We ran r2SCAN meta-GGA on MgZn2InGaO6 [Pm, no. 6] (+1% biaxial strain parallel to (001)) and found that its mean electron effective mass is 0.24 electron masses.

When C2H12F6N6Ti [C2/m, no. 12] (+2.4% biaxial strain parallel to (001)) is calculated with evGW@r2SCAN, the calculated smallest direct gap is 9.078 eV.

When YCuSe2 [C2/m] is calculated with DFT-LDA, the calculated smallest direct gap is 1.171 eV.

We ran SevenNet-l3i5+D3(BJ) (machine-learned potential) on C12H8N4O2 [C2/m] and found that its volume is 9.8 Å³ per atom. In the lab, C12H8N4O2 (C2/m) shows a volume of 9.90 Å³/atom (173 K, diffraction).